{"compound": "O8 Ta2 Ti1 Y1", "space_group": "C2, #5", "method": "GGA-PBE", "V/N [Å^3/atom]": 11.7}
{"compound": "C2 Mo1 Si1", "space_group": "P6_3mc, #186", "system": "ε_[0001] = +1%, uniaxial", "method": "GGA-PBEsol", "V/N [Å^3/atom]": 11.5}
{"compound": "TbCo2Ni3", "space_group": "Cmmm", "method": "PET-OMat-S (machine-learned potential)", "V/N [Å^3/atom]": 13.6}
{"compound": "Ge1 O4 Sn1", "space_group": "Cmmm, #65", "system": "under biaxial strain of -1.5% in the (010) plane", "method": "GGA-PBE", "V/N [Å^3/atom]": 10.9}
{"compound": "spinel MgRh2O4", "method": "MACE-MPA-0 (machine-learned potential)", "V/N [Å^3/atom]": 11.6, "experimental value": "volume = 11.08 Å³/atom (diffraction)"}
{"compound": "AgInOSe", "space_group": "Pmm2", "system": "at 2 GPa", "method": "PBE+D3(BJ)", "V/N [Å^3/atom]": 20.1}
{"compound": "F6 Na1 Ti1 Tl1", "space_group": "F-43m, #216", "method": "PET-MAD-S 1.6 (machine-learned potential)", "V/N [Å^3/atom]": 16.2}
{"compound": "hexagonal GeSb4Te7", "space_group": "P-3m1", "method": "DFT-LDA", "V/N [Å^3/atom]": 30.4}